First-principles data

MgCd4S3Te2 (space group R3m, #160) | HSE06 | calculated bandgap energy: 0.99 eV
Cs2AuH5 (space group I4mm) | PBEsol+D3 | formation enthalpy: -0.17 eV/atom
Li2GeSSe2 (space group Cmc2_1, #36) | PBEsol+D3 | formation enthalpy: -0.83 eV/atom
BaCdTiSe4 (space group P4/nbm, #125), on the lattice of BaZnTiSe4 | PBEsol | static relative permittivity: 9.3
SrAu2Sn2 (space group P2_1/m, #11) | TPSS (remark: doubtful: it includes the strain energy of another functional's geometry) | formation enthalpy: -0.56 eV/atom
RuAl7 (space group P4/mmm) | r2SCAN+SOC | cell volume per atom: 15.1 Å³ per atom
SrAuPtSi2 (space group I-4m2, #119) | PET-OMAD-S (machine-learned potential) | single-crystal elastic constant C44: 62.94 GPa | Poisson's ratio ν_H in the Hill approximation: 0.304 | polycrystalline P-wave velocity: 4.176 km/s | v_t (polycrystal): 2.216 km/s | Debye temperature from elastic wave velocities: 278.2 K
PbSi5C4Ge2 (space group P3m1, #156) | SevenNet-0 (machine-learned potential) (remark: doubtful: it relaxed to a cell whose proportions differ from the given one's by over 8%) | incompressibility: 85 GPa
TiSiC2 (space group P63mc), -4.5% biaxial strain in the (10-10) plane | rMS-RPBEl | total energy per atom referenced to zero strain: 52.05 meV per atom | average in-plane stress (σ_xx + σ_yy)/2 (tensile > 0): -15.87 GPa
MgO (space group P3m1, #156) | r²SCAN | cell volume per atom: 11.9 Å³ per atom [experimental value: MgO (Fm-3m): volume = 9.33 Å³/atom (298 K, diffraction)]
ZnHgTe2 (space group P3m1), +3% biaxial strain in the (11-20) plane, other dimensions held | M08-SO | calculated lowest direct band-gap energy E_dir: 1.826 eV
Ga2Al2BP5 (space group R3m, #160) | HSE06 | calculated lowest direct band-gap energy E_dir: 1.641 eV
Mg3CdHg2Se6 (space group C2/m, #12) | DSH | calculated bandgap energy: 2.15 eV
Hf2NbInC (space group P4/mmm, #123) | PBEsol | G_VRH: 68.45 GPa | E_VRH: 180.5 GPa | single-crystal elastic constant C11: 272.0 GPa | single-crystal elastic constant C12: 100.3 GPa | single-crystal elastic constant C13: 102.4 GPa | single-crystal elastic constant C33: 344.9 GPa
ilmenite-type CaSnO3, -2% uniaxial strain along [11-20] | HSE06 | lowest q = 0 optical phonon frequency ν_opt (minus sign if imaginary): 158.4 1/cm
B4Al2PSb5 (space group P3m1, #156) | PBEsol | Debye temperature from elastic wave velocities: 382.6 K
PtF2Br2 (space group Cmmm, #65) | r2SCAN+D3(BJ) | G_VRH: 17.14 GPa | E_VRH: 43.03 GPa | Poisson's ratio ν_H in the Hill approximation: 0.255
TaMoGe2Si2 (space group Amm2, #38) | rev-vdW-DF2 | formation enthalpy: -0.19 eV/atom
Bi2Ti4O11 (space group C2/m, #12), +1% uniaxial strain along [010] | r²SCAN | lowest q = 0 optical phonon frequency ν_opt (minus sign if imaginary): -61.16 1/cm
TaGeSb (space group P4/nmm) | HISS | electronic density of states near the Fermi level (within about 0.2 eV): 0.194 states/eV per atom
Nb2InB2 (space group Cmmm) | r²SCAN | calculated density: 7.745 g/cm³ | mean NN distance: 2.236 angstrom | unit-cell edge length a: 3.008 angstrom | cell length b: 14.47 angstrom | c-axis length: 3.175 angstrom | ⟨d⟩ from the Nb site to its 6 NNs: 2.377 angstrom
Ti2Pt2GeC (space group R3m) | LDA (remark: doubtful) | static relative permittivity: 24.1
CdSiAsP (space group I212121) | r2SCAN+rVV10 | calculated bandgap energy: 1.46 eV
Mg4Mn4Si3Ge (space group I4mm, #107), +1.5% uniaxial strain along [110], other dimensions held | PBEsol (remark: not the ground state) | magnetic moment per atom: 0.57 Bohr magnetons per atom
La2H2ClI3 (space group P3m1, #156) | r2SCAN+D3(BJ) | lowest q = 0 optical phonon frequency ν_opt (minus sign if imaginary): 16.69 1/cm
Ti2Pt3 (space group C2/m, #12) | HSE06 | electronic density of states near the Fermi level (within about 0.2 eV): 0.624 states/eV per atom
Sc2LuAlO6 (space group R-3, #148) | PBEsol | lowest q = 0 optical phonon frequency ν_opt (minus sign if imaginary): 129.7 1/cm | mean high-frequency relative permittivity: 4.311 | lattice thermal conductivity (κ_xx + κ_yy + κ_zz)/3 at 300 K: 9.536 W/m·K | lattice contribution to the thermal conductivity normal to the c axis at 300 K: 10.41 W/m·K | c-axis lattice thermal conductivity at 300 K: 7.778 W/m·K | average lattice thermal conductivity of the isotopically pure crystal at 300 K: 9.538 W/m·K
Nb4Pt (space group Fmmm, #69) | PET-OMAD-S (machine-learned potential) | lowest q = 0 optical phonon frequency ν_opt (minus sign if imaginary): 39.91 1/cm
ZrCuSi2 (space group P4/nmm, #129) | HSE06 | calculated bandgap energy: 0.00 eV
MgCdCu (space group P4/nmm, #129), on the lattice of MgAgCu | r²SCAN | electronic density of states near the Fermi level (within about 0.2 eV): 0.215 states/eV per atom | free-carrier plasma energy averaged over all directions: 7.870 eV | Drude plasma frequency for light polarized in the basal plane: 7.939 eV | free-carrier plasma energy in the c direction: 7.731 eV | ⟨ρλ⟩ (orientational average): 10.39 10⁻¹⁶ Ω m² | basal-plane ρλ: 10.07 10⁻¹⁶ Ω m²
RbLi2BiCl6 (space group R-3, #148) | r²SCAN (remark: doubtful) | directional harmonic mean hole mass ⟨1/m_h*⟩⁻¹: 3.725 m₀
SrSnO3 (space group Imma), +1.5% shear strain between [010] and [100] | r²SCAN (remark: without LO-TO splitting) | maximum zone-center phonon frequency (no LO-TO splitting): 764 1/cm